ordered Sn0.75Si0.25 in Pmma by GFN1-xTB (tight binding) → cell volume per atom 30.6 Å³/atom
Hf2SnSSe5 in P3m1 by rVV10 → cell volume per atom 25.8 Å³/atom
Al2Ga2P3Sb in Amm2 by PBEsol → cell volume per atom 22.3 Å³/atom
Ru4V3Zr in Im-3m by SevenNet-0 (machine-learned potential) → cell volume per atom 14.8 Å³/atom
AgNi2PdSn2 in Cmmm, +2.4% biaxial strain in the (100) plane by PBEsol → cell volume per atom 17.9 Å³/atom
IrRuSc2 in Fm-3m by PBEsol → cell volume per atom 16.0 Å³/atom
In2PbF4 in I4/mmm by r²SCAN+rVV10 → cell volume per atom 18.4 Å³/atom
Pd4Se in P-421c by r²SCAN → cell volume per atom 15.8 Å³/atom
AsGa5N2P2 in R3m by PBEsol → cell volume per atom 16.9 Å³/atom
La4O4Se3 in Amm2, -1.6% biaxial strain in the (010) plane by r²SCAN → cell volume per atom 20.7 Å³/atom; vs lab value: unstrained La4O4Se3 (Amm2): volume = 21.02 Å³/atom (298 K, diffraction)
CdSc2Sn2Zn in Amm2 by PBEsol → cell volume per atom 20.6 Å³/atom
ordered Ga0.2Al0.8Sb in Cm by OFR2 → cell volume per atom 28.9 Å³/atom